Calculated properties

crystal & space group & case & functional & remark & result & experiment \\
\hline
SbSeI & Pnma, no. 62 & - & r²SCAN+rVV10 & - & mean atomic volume 32.0 Å3/atom & volume 31.15 Å³/atom (diffraction) \\
Nb2ScZnN5 & P3m1, no. 156 & without spin polarization & r2SCAN & - & formation energy -1.03 eV/atom & - \\
Ti7Si3 & I4, no. 79 & - & r2SCAN & - & highest magnetic moment on any atom 0.41 μ_B; μ0M 0.00 T; absolute spin polarisation at the Fermi level 0.00 %; lowest energy among non-FM spin configurations, referenced to FM -9 meV per magnetic atom & - \\
NbB(114) surface & I4_1/amd, no. 141 & - & r2SCAN & - & vacuum work function 3.72 eV & NbB (Cmcm): work function 3.58 eV (extrapolated to 0 K from linear high-temperature dependence) \\
Mo3VN4 & P-6m2, no. 187 & - & r2SCAN & - & crystallographic density Dx 8.45 g/cc; cohesive energy Ec 5.74 eV/atom; density of states at the Fermi level 0.515 per eV per atom & - \\
Ti4ScP5 & P6_3/mmc, no. 194 & - & r²SCAN+rVV10 & - & crystallographic density Dx 4.04 g/cc; energy above the lowest-energy combination of other phases 47 meV per atom; cohesive energy Ec 5.52 eV/atom; density of states at the Fermi level 0.44 per eV per atom & - \\
BaMn2OSe2 & P4/mmm & - & r2SCAN & - & formation energy -1.71 eV/atom & - \\
HfTiMnNiSi2 & P21/m & (001) surface & r²SCAN+rVV10 & - & vacuum work function 4.56 eV & - \\
Fe4Si7 & P-4c2, no. 116 & - & r2SCAN & - & total magnetic moment per atom 0.36 μ_B/atom & - \\
PbW3 & P4/nmm, no. 129 & - & r2SCAN & - & total magnetic moment per atom 0.00 μ_B/atom & - \\
V3HfSr4O12 & Im-3m, no. 229 & - & r2SCAN & - & G 114 GPa; Young's modulus E 285 GPa & - \\
VBaC & P2/c, no. 13 & - & r2SCAN & - & crystallographic density Dx 4.17 g/cc; energy above the lowest-energy combination of other phases 85 meV per atom; cohesive energy Ec 5.11 eV/atom; density of states at the Fermi level 0.52 per eV per atom & - \\
NiScAs & F-43m, no. 216 & - & r²SCAN+rVV10 & - & formation energy -1.09 eV/atom & - \\
RuNaO2F2 & P-42_1m, no. 113 & - & a study of an altermagnet's splitting in HSE06 (with r²SCAN's k-mesh correction) & from a coarse k-mesh & average altermagnetic spin splitting (HSE06) 0.155 eV & - \\
Mo2WMgSe6 & P1, no. 1 & - & r²SCAN+rVV10 & - & formation energy -0.66 eV/atom & - \\
AlGaBN3 & P2_1, no. 4 & - & r2SCAN & - & total magnetic moment per atom 0.00 μ_B/atom & - \\